compound	space group	method	remark	result	experiment
monoclinic Ga₃La₂KGe₅As₄O₂	P2/m, monoclinic	hybrid DFT (HSE06)	-	calculated minimum direct band gap 0.61 eV; density 5.23 g cm⁻³; energy relative to competing phases 1 meV atom⁻¹	-
rhombohedral FeO₂H	R3m, rhombohedral	hybrid DFT (HSE06)	-	calculated minimum direct band gap 3.65 eV	-
tetragonal AlCoMgO₄	P4₁22, tetragonal	r2SCAN+U	-	calculated minimum direct band gap 3.32 eV	-
tetragonal SnCo₂Ti₂Se	P4̄m2, tetragonal	hybrid DFT (HSE06)	-	calculated minimum direct band gap 1.34 eV	-
triclinic NbTaZnO₆	P1, triclinic	hybrid DFT (HSE06)	-	calculated minimum direct band gap 5.40 eV; calculated band gap including spin-orbit coupling 5.18 eV; density 6.09 g cm⁻³; energy relative to competing phases 61 meV atom⁻¹	-
monoclinic AlAgTeS	Cc, monoclinic	hybrid DFT (HSE06)	-	calculated minimum direct band gap 2.43 eV	-
orthorhombic Y₃Gd₄LaO₈Te₂F₄	Amm2, orthorhombic	hybrid DFT (HSE06)	-	calculated minimum direct band gap 2.55 eV	-
monoclinic Ga₂CuAgTe₂Se₂	C2, monoclinic	hybrid DFT (HSE06)	-	calculated minimum direct band gap 1.19 eV	-
orthorhombic Cu₂BaO₄	Fmmm, orthorhombic	hybrid DFT (HSE06)	-	calculated minimum direct band gap 3.07 eV; density 4.94 g cm⁻³; energy relative to competing phases 6 meV atom⁻¹	-
rhombohedral HfPb₂GeO₆	R3m, rhombohedral	hybrid DFT (HSE06)	-	calculated minimum direct band gap 3.89 eV; calculated band gap including spin-orbit coupling 3.53 eV	-
monoclinic AgLaO₂	P2/c, monoclinic	hybrid DFT (HSE06)	-	calculated minimum direct band gap 3.01 eV; density 6.32 g cm⁻³; energy relative to competing phases 34 meV atom⁻¹	-
Ti3GeO8	C222	hybrid DFT (HSE06)	-	calculated minimum direct band gap 4.07 eV; density 4.29 g cm⁻³; energy relative to competing phases 27 meV atom⁻¹	-
Li2Ra2(SO4)3	P213	hybrid DFT (HSE06)	-	calculated minimum direct band gap 7.30 eV; density 4.83 g cm⁻³	-
trigonal Ga₅Se₆	P3̄, trigonal	hybrid DFT (HSE06)	-	calculated minimum direct band gap 1.27 eV; density 4.65 g cm⁻³; energy relative to competing phases 87 meV atom⁻¹	-
vaterite LuBO3	C2/c	hybrid DFT (HSE06)	-	calculated minimum direct band gap 7.49 eV	-
triclinic Sc₆Si₁₀O₂₉	P1̄, triclinic	hybrid DFT (HSE06)	-	calculated minimum direct band gap 6.67 eV	-
cubic WBe₄O₇	F4̄3m, cubic	hybrid DFT (HSE06)	-	calculated minimum direct band gap 4.15 eV	-
Ti3Po2O10	P-1	hybrid DFT (HSE06)	-	calculated minimum direct band gap 4.24 eV; calculated band gap including spin-orbit coupling 3.79 eV; density 6.74 g cm⁻³; energy relative to competing phases 36 meV atom⁻¹	-
monoclinic HgAg₂SiSe₃S	Cm, monoclinic	hybrid DFT (HSE06)	-	calculated minimum direct band gap 1.28 eV; calculated band gap including spin-orbit coupling 1.20 eV	-
monoclinic GaZnGeN₃	Cm, monoclinic	DFT (r2SCAN)	-	calculated minimum direct band gap 1.52 eV	GaZnGeN3 (alloy, P63mc): band gap 3.03 eV (diffuse reflectance)
rhombohedral Pd₆K₈SiSe₁₂F₆	R3̄m, rhombohedral	hybrid DFT (HSE06)	-	calculated minimum direct band gap 1.61 eV; density 4.29 g cm⁻³; energy relative to competing phases 58 meV atom⁻¹	-
trigonal Sn₃AgPt₂Th₂Tm	P3m1, trigonal	HSEsol	4f levels left out	calculated minimum direct band gap 1.08 eV; calculated band gap including spin-orbit coupling 0.41 eV	-
hexagonal W₂TiTl₂Se₆	P6̄2m, hexagonal	r2SCAN+rVV10	-	calculated minimum direct band gap 0.57 eV	-
monoclinic Ti₂PbSrTl₄S₈	P2, monoclinic	hybrid DFT (HSE06)	-	calculated minimum direct band gap 2.70 eV; calculated band gap including spin-orbit coupling 2.20 eV	-
tetragonal BaTe₃O₈	P4₂/m, tetragonal	HSE06+D3	-	calculated minimum direct band gap 3.88 eV; density 6.65 g cm⁻³; energy relative to competing phases -2 meV atom⁻¹	-
orthorhombic VTa₂N₅	Cmcm, orthorhombic	hybrid DFT (HSE06)	-	calculated minimum direct band gap 1.52 eV	-
tetragonal La₃Si₆N₁₁	P4bm, tetragonal	DFT (r2SCAN)	-	calculated minimum direct band gap 3.45 eV	-
Ca3Bi2O8	I41/a	hybrid DFT (HSE06)	-	calculated minimum direct band gap 2.19 eV	-
2H-AlN	-	hybrid DFT (HSE06)	-	calculated minimum direct band gap 5.60 eV	band gap 6.1 eV (wurtzite, 0 K)
AlBS3	P63	DFT (r2SCAN)	-	calculated minimum direct band gap 3.38 eV	-
IrBO3	R-3c	hybrid DFT (HSE06)	-	calculated minimum direct band gap 3.56 eV	-
trigonal AuYTe₂	P3m1, trigonal	hybrid DFT (HSE06)	-	calculated minimum direct band gap 1.24 eV; density 7.27 g cm⁻³; energy relative to competing phases 74 meV atom⁻¹	-